HfVSe4, sheet, +1% biaxial strain in its plane | HSE06 | net magnetic moment μ 0.20 μB/atom
TaWCo₆ (#187), (0001) in-plane biaxial strain of +1.5%, no out-of-plane cell relaxation | LDA | mean distance to the closest neighbouring atom 2.461 Å | min. W–1NN distance 2.530 Å | longest W–neighbour distance in the first coordination sphere 2.555 Å
Si₃GeSn₂ (#44), +0.5% (001) biaxial strain | PBEsol (remark: doubtful: the gap is so narrow that the bands may be crossed or inverted) | calculated E_gap 0.08 eV
TiZrNTe₂, atomically thin sheet, in-plane strain: -0.75%, biaxial | PBE (remark: doubtful) | E_vac − EF 4.26 eV
Mg2ZnO3 (P-3m1) | SevenNet-l3i5 (machine-learned potential) | average volume per atom 11.5 Å3/atom
GaB2As3 (Imm2), -0.5% biaxial strain in the (001) plane | HSE06@PBE | calculated smallest direct gap 1.514 eV
Fe2PtNi (Pmmm), +2.4% uniaxial strain along [010] | SevenNet-0 (machine-learned potential) | average volume per atom 12.4 Å3/atom
PbAl₂HfO₆ (#121), pressurized to 5 GPa | PBEsol | relative change in volume ΔV/V0 -2.382 %
LuTaN2F2 (P-4m2) | SevenNet-0 (machine-learned potential) | E_f -2.26 eV per atom
GaSBr (#59), uniaxial [010] strain of -3.6%, laterally clamped | GW (G₀W₀@PBE) | calculated E_gap 2.20 eV
cubic double perovskite Sr₂CaWO₆ | PBEsol | average volume per atom 13.9 Å3/atom [experiment: Sr2CaWO6 (P21/c): volume = 13.84 Å³/atom (293 K, diffraction)]
Pb₃SnF₁₀ (#47) | PBE | calculated smallest direct gap 2.728 eV
2H-aluminium nitride | LDA | average volume per atom 10.1 Å3/atom [experiment: volume = 10.43 Å³/atom (diffraction)]
HfMoS₄ (#187), -0.5% (0001) biaxial strain | PBE+D3(BJ) | average volume per atom 19.0 Å3/atom
Ge3Si (P3m1), +5.4% shear strain between [1-100] and [0001] | PBEsol | calculated E_gap 0.00 eV
Ba2TiSnO6 (Pmm2), -1.6% uniaxial strain along [001] | rigid-ion Morse (force field) (remark: doubtful) | strain-induced change in total energy 2.020 meV/atom | uniaxial normal stress (compression negative) -3.058 GPa